According to DFT (r2SCAN), the (10-12) surface plane of MnAl3 (P-6m2) has a surface energy of 1.4 J/m². At the DD-r2SCANH with spin-orbit coupling level, BaAg2SiS4 (I222) shows a calculated band gap of 2.5 eV. In the lab, BaAg2SiS4 (I-42m) shows a band gap of 2.2 eV (powder, diffuse reflectance).